First-principles data

1. As2Li4Sr (R-3m): HSE calculated Eg 1.49 eV
2. NbSTe (F-43m), at the lattice parameters of PtSTe: mBEEF density of states within about 0.4 eV of the Fermi energy 0.624 states/eV per atom
3. F6HgRb2 (Fm-3m): PET-MAD-S 1.6 (machine-learned potential) mean atomic volume 18.1 Å³/atom
4. C14H10Cl4FeO2S7 (P-1): rVV10 magnetic moment per atom 0.13 μ_B/atom
5. MgPZr3 (Pm-3m): SCAN density of states within about 0.2 eV of the Fermi energy 0.634 states/eV per atom
6. Ba3O9Ti2Zr (Pmm2), under biaxial strain of +3% in the (010) plane: r²SCAN me* 0.89 m_0
7. MnPt (P4/mmm), +2.25% [100] uniaxial strain: DFT-LDA (remark: doubtful: the run may have ended in a false, metastable or unconverged electronic or spin state) density of states within about 0.4 eV of the Fermi energy 0.749 states/eV per atom, highest spin magnetic moment among all atomic sites 3.281 Bohr magnetons; vs experiment: unstrained MnPt (tetragonal, P4/mmm): ordered moment 4.3 μB (for Mn, 290 K)
8. SnBr2 (tin dibromide) (Pnma), +3% [001] uniaxial strain: DD-r2SCANH calculated Eg 3.56 eV; vs experiment: unstrained SnBr2 (Pnma): band gap 3.4 eV
9. C8H6Se2 (P21/c): r2SCAN+D3(BJ) mean atomic volume 12.0 Å³/atom
10. PbTe (lead monotelluride) (P63/mmc): DFT-LDA (remark: doubtful) me* 0.14 m_0; vs experiment: PbTe (halite, Fm-3m): electron mass 0.21 m_e (density-of-states)
11. TiSiO4 (titanium orthosilicate) (Pmmm): MACE-MPA-0+D3(BJ) (machine-learned potential) mean atomic volume 9.2 Å³/atom
12. Ge4MoTaTi4Zr2 (I4mm): AM05 (remark: doubtful: it includes the strain energy of another functional's geometry) ΔEf -0.59 eV atom⁻¹
13. Bi4SSeTe4 (P2/m), -2.25% [010] uniaxial strain: GGA-PBEsol calculated minimum direct band gap 0.276 eV
14. VSe (vanadium(II) selenide) (Cmcm), -1.5% [010] uniaxial strain: GGA-PBEsol highest spin magnetic moment among all atomic sites 1.992 Bohr magnetons, strain energy Es 0.841 meV atom⁻¹, σ_uniaxial (tensile > 0) -0.958 GPa
15. AuCaLaZn (F-43m): GGA-PBEsol (remark: without LO-TO splitting) top zone-centre optical mode 174 cm-1
16. AgCu2Ni (P2/m): DFT-LDA mean atomic volume 12.0 Å³/atom
17. L12 Tl3Y: MACE-MPA-0 (machine-learned potential) mean atomic volume 27.3 Å³/atom; vs experiment: volume 25.63 Å³/atom (diffraction)
18. Cu2In2NiRhZr2 (P-4m2): GGA-PBEsol density of states within about 0.2 eV of the Fermi energy 0.633 states/eV per atom
19. Cu2O4Y (I41/a): GGA-PBEsol mean atomic volume 10.7 Å³/atom
20. SiTi5 (R32), external pressure of 5 GPa: PET-OMAD-S (machine-learned potential) mean atomic volume 15.1 Å³/atom
21. Cs4K2PSb (P-6m2): PBEsol+D3(BJ) mean atomic volume 41.0 Å³/atom
22. CaNbRu3Ta (I4/mmm): SCAN+rVV10 (remark: doubtful: it includes the strain energy of another functional's geometry) ΔEf -0.32 eV atom⁻¹
23. Ca2CoO2S2Zn (P3m1): HSE ΔEf -2.00 eV atom⁻¹
24. CoFe4NiPd2 (P4/mmm): r²SCAN magnetic moment per atom 1.86 μ_B/atom